Computed values

| Crystal | Space group | Case | Functional | Remark | Result | expt. |
|---|---|---|---|---|---|---|
| rock-salt ZrN | Fm-3m | neutral H interstitial, 32-atom cell | rev-vdW-DF2 | - | near-Fermi-level density of states (DOS, window half-width ≈ 0.4 eV) 0.296 states/eV per atom | - |
| body-centered cubic Li(110) surface | - | t_film = 9.7 Å | DFT-PBE | - | work function φ 3.29 eV | Li (Im-3m): work function 2.9 eV |
| TiCo4Al | F-43m | Pb substituting for Al, 1 in 4 | DFT-PBEsol | - | lattice parameter along the a axis 6.571 angstrom; ⟨dNN⟩ (dopant site, 16-fold coordination) 2.822 angstrom; lattice volume change on a per-atom basis 2.962 % | - |
| ordered Sn₀.₂₅Si₁.₂₅Ge₀.₅C | R3 | As on the Ge site (next to 3 Si and 1 Sn), 1 in every 4 substituted | DFT (LDA) | - | theoretical largest energy gap near the Fermi level 0.277 eV; theoretical HOMO-LUMO energy gap ΔEHL 0.000 eV | - |
| PbSi5GeC5 | Cm | - | DFT (LDA) | - | average volume per atom 12.5 Å^3/atom | - |
| Al2 In1 N3(110) surface | Cmc2₁ | t_film = 4.9 Å | DFT (r2SCAN) | - | average nearest-neighbor distance ⟨dNN⟩ 1.872 angstrom; film thickness measured between the outermost atomic centers 3.163 angstrom; minimum interatomic distance 1.792 angstrom | - |
| Ti₂CSn MAX phase | - | vanadium on the Ti site, +1.6% biaxial strain in the (0001) plane (indexed on the ordered cell), 1 in 16 | SevenNet-l3i5 (machine-learned potential) | - | ΔE_sub 0.61 eV | - |
| C1 In2 S1(112̄0) surface | R3m | t_film = 5.8 Å | DFT-PBE | - | γ_surf 0.80 J/m² | - |
| ordered W₀.₂₅Mo₀.₇₅S₁.₅Se₀.₅ | Pmm2 | Bi on the Se site, 1 in every 4 substituted | r2SCAN+D3(BJ) | - | ΔE_sub 2.30 eV | - |
| S2 Ti1 | P6₃/mmc | 2D form, 2L | DFT (LDA) | - | cleavage energy Ecl 0.35 J/m² | - |
| β-TeO₂ | - | 2D form, 1L nanosheet | PBE+D3(BJ) | - | electron affinity (EA) 3.41 eV | - |
| V2CSi | R-3m | N substituting for C, 14.3% N | DFT-PBE | - | near-Fermi-level density of states (DOS, window half-width ≈ 0.4 eV) 0.897 states/eV per atom | - |
| ordered Sc₀.₈Al₀.₂N | Immm | - | vdW-DF-cx | - | theoretical energy gap 0.19 eV | - |
| Ge2 Ru1(111) surface | Fm3̄m | t_film = 16.9 Å | DFT-PBEsol | - | work function φ 4.61 eV | - |
| MgHgZn2S4 | P3m1 | - | DFT-PBEsol | - | directionally averaged hole effective mass (harmonic mean) 0.410 mₑ; shear modulus (VRH average) 21.90 GPa; Young's modulus E in the Hill approximation 59.20 GPa; C11 94.74 GPa; C12 51.06 GPa | - |
| chalcopyrite CuGaSe₂(110) surface | - | t_film = 3.9 Å | DFT-PBEsol | - | ionization energy 5.60 eV | - |
| CdTeMoO6 | P-421m | sheet, 1 layer | PBE+D3(BJ) | - | cleavage energy Ecl 0.53 J/m² | - |
| Pt2GeSi | P4mm | (110) surface, 7.3 Å film | MACE-MPA-0 (machine-learned potential) | - | γ_surf 0.72 J/m² | - |
| β-HgS(110) surface | F4̄3m | t_film = 6.2 Å | DFT-PBEsol | - | ionization energy 5.53 eV | HgS (phase not stated): ionisation energy 5.9 eV (photoelectric threshold) |
| Rb | Im3̄m | neutral interstitial H atom, 32-atom supercell, elemental reference states | WC | doubtful: it includes the strain energy of another functional's geometry | energy of formation -0.21 eV | - |
| Sc2TiN3 | Immm | - | DFT-PBE | - | near-Fermi-level density of states (DOS, window half-width ≈ 0.4 eV) 0.242 states/eV per atom; directionally averaged bare plasma frequency 4.897 eV; orientation-averaged ρλ product 13.25 10⁻¹⁶ Ω m²; energy relative to the composition-weighted average of TiN and ScN in their Fm3̄m forms 3.023 meV atom⁻¹ | - |
| Al3 As5 B2 Ga1 P1 | Cm | - | PET-OMat-S (machine-learned potential) | - | average volume per atom 19.6 Å^3/atom | - |
| Cu3Pt | Pm-3m | - | EAM (force field) | - | Debye temperature (elastic) 287.2 K | - |
| Ce1 O2 S2 Zr1 | R3m | - | SevenNet-l3i5+D3(BJ) (machine-learned potential) | - | bulk modulus 47 GPa | - |
| Al1 As1 Ga3 In2 P5 | P1 | - | DFT (LDA) | - | CBM effective mass 0.10 mₑ | - |
| Ge2 Sc2 Te5 | P3̄m1 | P on the Te site (next to 6 Ge), 1 in every 20 substituted | rev-vdW-DF2 | - | lattice parameter along the a axis 4.124 angstrom; ⟨dNN⟩ (dopant site, 6-fold coordination) 2.684 angstrom; lattice volume change on a per-atom basis -2.517 % | - |
| Au2 Nb3(001) surface | I4/mmm | t_film = 22.7 Å | DFT-PBE | - | theoretical energy gap 0.00 eV | - |
| SnS2 | Fd-3m | - | HSE06@PBE | - | theoretical energy gap 2.02 eV | SnS2 (P-3m1): band gap 2.1 eV (n-type) |
| Pt1 Se2 Te2 Ti1 | Pm | 2D form, 2L | r2SCAN+D3(BJ) | - | near-Fermi-level density of states (DOS, window half-width ≈ 0.2 eV) 0.203 states/eV per atom | - |
| C2 In1 V1 | P3m1 | - | DFT-PBE | doubtful: the k-points may have missed a band edge, or a crossing of bands | theoretical largest energy gap near the Fermi level 0.464 eV; theoretical HOMO-LUMO energy gap ΔEHL 0.464 eV | - |
| B1 MgO | - | neutral vacant O site, 54-atom simulation cell, Mg-rich chemical potentials | DFT-PBE | - | energy of formation 1.24 eV | - |
| β-Co(110) surface | - | t_film = 8.6 Å | DFT-PBEsol | - | near-Fermi-level density of states (DOS, window half-width ≈ 0.2 eV) 1.125 states/eV per atom; spin polarization around the Fermi energy -72.46 %; maximum local spin moment 1.821 Bohr magnetons | - |